Simulation summary

Formula; Symmetry; Functional; Result; measured
cubic Y₂CaO₄; Fd3̄m, cubic; r²SCAN; total magnetic moment per atom 0.00 Bohr magnetons per atom; -
tetragonal InHgMg; I4mm, tetragonal; r²SCAN; "theoretical density 8.32 g/cc; cohesive energy per atom 1.65 eV per atom; N(E_F) 0.33 per eV per atom"; -
monoclinic TaAgOCl₄; C2, monoclinic; HSE; computed minimum vertical gap between the valence and conduction bands 3.37 eV; -
PtBe; Pm-3m; r²SCAN+rVV10; "theoretical density 15.07 g/cc; signed distance to the hull of all other phases (positive above) -27 meV per atom; cohesive energy per atom 5.76 eV per atom; N(E_F) 0.40 per eV per atom"; -
triclinic Cu₂As₃P; P1̄, triclinic; r²SCAN; signed distance to the hull of all other phases (positive above) 29 meV per atom; -
TlInAs2; P-4m2; r²SCAN+rVV10; "theoretical density 6.68 g/cc; signed distance to the hull of all other phases (positive above) 51 meV per atom; cohesive energy per atom 2.91 eV per atom; N(E_F) 0.00 per eV per atom"; -
SnI2·3H2O; C2; rev-vdW-DF2; enthalpy of formation -0.84 eV per atom; -
HfIr; P4/mmm; r²SCAN; total magnetic moment per atom 0.00 Bohr magnetons per atom; -
Li2CaGeO4; I-42m; r²SCAN+rVV10; volume 10.7 A^3/atom; volume 10.89 Å³/atom (diffraction)
Ni2P; P-62m; r²SCAN; rms electron velocity at the Fermi level 3.01 10⁵ m/s; -
AlB2-type tungsten diboride; -; r²SCAN; "flat-surface solar absorptance 20 %; negative of the ratio of the real to the imaginary part of the permittivity at 450 nm 1.73; reflectivity at 450 nm 82 %; polarised reflectance contrast ΔR at 450 nm 8 points"; -
tetragonal TiZr₄Te₄; I4/m, tetragonal; r²SCAN+rVV10; "largest local moment 0.49 Bohr magnetons; volume magnetization μ_0M 0.00 T; unsigned degree of spin polarisation at E_F 0.0 %; min(E_non-FM) − E_FM -4 meV per magnetic atom"; -
orthorhombic perovskite barium hafnium sulfide; -; r²SCAN+rVV10; heavier-carrier mean m* 1.45 m0; -
orthorhombic Ca₃B₂N₃; Cmmm, orthorhombic; r²SCAN; volume 13.6 A^3/atom; -
orthorhombic aluminum monosulfide; Pnnm, orthorhombic; r²SCAN+rVV10; volume 22.6 A^3/atom; -
monoclinic niobium oxide dibromide; Cm, monoclinic; rev-vdW-DF2; volume 22.8 A^3/atom; -
ThPd; Cmcm; r²SCAN, from the Fermi surface; ⟨ħω_p⟩ 4.26 eV; -
half-Heusler ScPtSb; F-43m; r²SCAN+rVV10; enthalpy of formation -1.29 eV per atom; -
hexagonal BaLiAs; P6₃/mmc, hexagonal; r²SCAN+rVV10 with independent particles and HSE06's gap, where absorption reaches 1 per μm; photon energy at α = 1 × 10⁴ cm⁻¹ 1.58 eV; -
Na2Be3O4; C2; r²SCAN; enthalpy of formation -2.43 eV per atom; -
tetragonal Sc₂BiO₂; I4/mmm, tetragonal; r²SCAN+rVV10; volume 16.9 A^3/atom; -
orthorhombic AuLiNa₂Te₂; Ibam, orthorhombic; G0W0 from r²SCAN (with r²SCAN's spin-orbit coupling added); "smallest direct bandgap in single-shot GW (G₀W₀) with spin–orbit effects 3.60 eV; computed direct QP gap minus fundamental QP gap (G_0W_0, SOC included) 0.33 eV"; -
orthorhombic Ac₅KTe₆S₆; Pmm2, orthorhombic; r²SCAN+rVV10; enthalpy of formation -1.84 eV per atom; -
orthorhombic TiGe; Pnma, orthorhombic; GGA-PBEsol; intrinsic resistivity at 300 K 27.1 micro-ohm cm; resistivity 152.2 μΩ cm (298 K)